Calculated properties

## cesium thorium rhenium phosphide CsThRe4P4 (P4/mmm)
GGA-PBE results
volumetric mass density: 9.78 g/cm3
formation energy with respect to competing phases: 105 meV per atom
cohesive energy (E_coh): 5.70 eV atom⁻¹
electronic density of states at the Fermi level N(EF): 0.35 per eV per atom

## Co-Pt-Cu-Al compound CoPt4CuAl2 (I4/mmm)
r²SCAN results
volumetric mass density: 14.41 g/cm3
formation energy with respect to competing phases: 27 meV per atom
cohesive energy (E_coh): 5.51 eV atom⁻¹
electronic density of states at the Fermi level N(EF): 0.34 per eV per atom

## TaSiSb (P4/nmm)
r²SCAN results
formation energy: -0.32 eV atom⁻¹

## HfO2: monoclinic HfO2 with 2 C and 2 F added, and 2 O removed, structure 107613
PBEsol results
E − E_start: -0.32 eV

## mercury tin chloride HgSnCl6 (R-3), (11-23)-oriented surface
r2SCAN+rVV10 results
surface energy σ: 0.28 J/m2

## mercury telluride (F-43m)
GGA-PBE results
volumetric mass density: 7.41 g/cm3
formation energy with respect to competing phases: -175 meV per atom
cohesive energy (E_coh): 1.47 eV atom⁻¹
electronic density of states at the Fermi level N(EF): 0.01 per eV per atom
experiment: density = 8.17 g/cm³, cohesive energy = 1.6 eV per atom (298 K)

## praseodymium aluminum germanide PrAlGe (I4_1md), (110)-oriented surface
r²SCAN results
work function φ: 3.68 eV

## Zr-Ti-Al compound ZrTi2Al (Cmcm)
r²SCAN results
maximum local magnetic moment: 0.39 μB
magnetization: 0.00 T
modulus of the electron spin polarization P(EF): 0.0 %
energy of the lowest non-ferromagnetic order relative to the ferromagnetic state: -4 meV per magnetic atom

## ilmenite sodium bismuthate
r²SCAN results
formation energy: -1.28 eV atom⁻¹

## Ta4N5 (I4/m), (130) surface
r2SCAN+rVV10 results
work function φ: 3.20 eV

## Be3Te2I2 (P-4m2)
r2SCAN+rVV10 results
volumetric mass density: 4.83 g/cm3
formation energy with respect to competing phases: 14 meV per atom
cohesive energy (E_coh): 3.32 eV atom⁻¹

## Cs2Ba2Mg3(CO3)6 (R-3)
HSE06+D3 results
computed minimum direct band gap: 5.52 eV
volumetric mass density: 3.95 g/cm3
formation energy with respect to competing phases: 21 meV per atom

## thallium europium telluride Tl2EuTe2 (P-3m1)
r²SCAN results
formation energy: -0.98 eV atom⁻¹

## Zr in STF-type silica with 2 Ge
r2SCAN-D4 results
−ΔE_ads(H2O): 77.7 kJ mol⁻¹
density (calc.): 1.95 g/cm3
pore-limiting diameter (PLD): 4.6 angstrom

## lithium barium thorium germanide Li2BaTh3Ge4 (R-3m), (0001)-oriented surface
r²SCAN results
surface energy σ: 0.70 J/m2

## Zn-ZIF with F at the 2-position and Cl at the 4- and 5-positions of the linker
PBE-D4 results
volumetric elastic modulus: 7.07 GPa
relative static permittivity εr(0): 2.33
largest cavity diameter: 8.29 angstrom

## SrCCl (P-3m1), (0001)-oriented surface
r2SCAN+rVV10 results
surface energy σ: 0.07 J/m2

## Pr-Th-Al compound Pr2ThAl4 (Immm)
r²SCAN results
volumetric mass density: 5.59 g/cm3
formation energy with respect to competing phases: 19 meV per atom
electronic density of states at the Fermi level N(EF): 0.59 per eV per atom

## scheelite-type PbThV2O8 (I-4)
r²SCAN results
mean atomic volume: 13.3 Å³/atom

## copper gallium iodide CuGaI4 (I-4)
r²SCAN results
volumetric mass density: 4.68 g/cm3
formation energy with respect to competing phases: -28 meV per atom
cohesive energy (E_coh): 2.44 eV atom⁻¹

## samarium vanadium boride SmVB4 (Pbam), (121)-oriented surface
r²SCAN results
surface energy σ: 2.69 J/m2

## hafnium copper arsenide HfCu2As2 (P-3m1)
r2SCAN+rVV10 results
net magnetic moment μ: 0.00 μB/atom

## Na2TiTeO6 (R3)
r²SCAN results
formation energy: -2.13 eV atom⁻¹

## bcc tungsten
r²SCAN results
bulk modulus B: 322 GPa
experiment: bulk modulus = 311.2 GPa (295 K, adiabatic)

## Dy-Y-Pd-Pb compound Dy3Y2Pd2Pb (I4cm), H_i
r²SCAN results
remark: 4f moments left out
interstitial hydrogen binding energy: 1.23 eV
volume occupied by a single inserted H atom: -0.3 Å^3
change in total cell magnetisation on addition of one hydrogen atom: 0.00 μB

## CsWPt5Tl2 (P4/mmm)
r2SCAN+rVV10 results
volumetric mass density: 13.92 g/cm3
cohesive energy (E_coh): 5.19 eV atom⁻¹
electronic density of states at the Fermi level N(EF): 0.436 per eV per atom

## EuCuSF (P4/nmm)
r²SCAN results
formation energy: -2.26 eV atom⁻¹

## Li-Rh compound LiRh (P-6m2)
GGA-PBE results
volumetric mass density: 6.81 g/cm3
formation energy with respect to competing phases: -92 meV per atom
cohesive energy (E_coh): 3.85 eV atom⁻¹
electronic density of states at the Fermi level N(EF): 0.82 per eV per atom

## La3Ni4Ge2Si2 (I4/mmm)
r2SCAN+rVV10 results
computed E_gap: 0.00 eV

## Tl2CdO2Cl4 (P21/m)
r2SCAN+rVV10 results
mean atomic volume: 22.4 Å³/atom

## Zr-Cu compound Zr2Cu (I4/mmm)
r²SCAN results
net magnetic moment μ: 0.00 μB/atom

## SrZnH4 (I41/a), interstitial H
r2SCAN, against HSE06's band edges results
trap depth of the deepest defect level, relative to the nearest band edge: 1.06 eV
donor ionization energy: 1.06 eV
acceptor level of interstitial hydrogen above the valence-band maximum: 2.53 eV